| Compound | Symmetry | Theory | V/N [Å^3/atom] | measured |
|---|---|---|---|---|
| Si16Sb6As32Te9 | P-3 | r2SCAN+rVV10 | 26 | - |
| PtLi$_{2}$O$_{6}$H$_{6}$ | P-31m, trigonal | r2SCAN+rVV10 | 7 | - |
| thallium hexachloroplatinate | Fm-3m, cubic | r2SCAN | 27 | volume = 25.79 Å³/atom (diffraction) |
| Ta$_{3}$Cs$_{2}$I$_{5}$Br$_{4}$ | C2/m, monoclinic | rev-vdW-DF2 | 36 | - |
| NiZrSc | Fmmm, orthorhombic | PBE | 19 | - |
| In$_{8}$RhZr$_{2}$ | P4/mmm, tetragonal | r2SCAN | 22 | - |
| Th$_{2}$YS$_{4}$ | P4/mmm, tetragonal | r2SCAN | 25 | - |
| ZrSiSb | P4/nmm, tetragonal | PBE | 20 | - |
| Gd2Mn2C3 | C2/m | r2SCAN | 14 | - |
| Ba$_{2}$IF$_{3}$ | P-3m1, trigonal | r2SCAN+rVV10 | 23 | - |
| Ge$_{2}$Te | R3m, rhombohedral | r2SCAN+D4 | 26 | - |
| RbHgClF2 | C2/m | r2SCAN+rVV10 | 22 | - |
| HgHfP$_{2}$O$_{8}$ | C2/m, monoclinic | HSE06 | 16 | - |
| rhombohedral bismuth telluride | - | r2SCAN+D4 | 35 | volume = 33.95 Å³/atom (diffraction) |
| CaNaP | F-43m, cubic | PBE | 26 | - |
| IrBaSi | P4/nmm, tetragonal | optB86b-vdW | 27 | - |
| Tc$_{2}$TiBa$_{3}$O$_{9}$ | P4/mmm, tetragonal | r2SCAN | 13 | - |
| FeK$_{3}$Te$_{2}$O$_{9}$ | P6$_{3}$/mmc, hexagonal | r2SCAN | 13 | - |
| AsSeI | C2/m | r2SCAN | 31 | AsSeI (P21/c): volume = 30.09 Å³/atom (diffraction) |
| V$_{3}$FeO$_{9}$ | P6/mcc, hexagonal | r2SCAN+U | 17 | - |
| Ag$_{2}$BaAs$_{2}$ | I4/mmm, tetragonal | HSEsol | 23 | volume = 23.02 Å³/atom (295 K, diffraction) |
| Ru$_{3}$LaB$_{2}$ | P6/mmm, hexagonal | r2SCAN | 14 | volume = 13.63 Å³/atom (diffraction) |
| copper germanate | P2/m, monoclinic | r2SCAN | 10 | CuGeO3 (Pmma): volume = 11.98 Å³/atom (diffraction) |
| EuBe$_{2}$B$_{2}$O$_{6}$ | P-1, triclinic | r2SCAN | 10 | - |
| FeBa$_{3}$O$_{4}$ | P6$_{3}$/m, hexagonal | r2SCAN+U | 20 | - |
| Ir$_{4}$Se$_{3}$Br$_{6}$ | P1, triclinic | r2SCAN+D4 | 23 | - |
| FrBaSb | P4/nmm | r2SCAN+rVV10 | 52 | - |
| CeRbS$_{2}$ | R-3m, rhombohedral | r2SCAN | 30 | volume = 29.77 Å³/atom (293 K, diffraction) |
| lithium scandium tetrafluoride | P2/c, monoclinic | r2SCAN | 11 | - |
| CsLiZnS2 | P4222 | r2SCAN+rVV10 | 23 | - |
| zinc-blende beryllium sulfide | - | r2SCAN | 14 | - |
| Na$_{6}$O$_{8}$S$_{2}$ | R3m, rhombohedral | r2SCAN | 14 | - |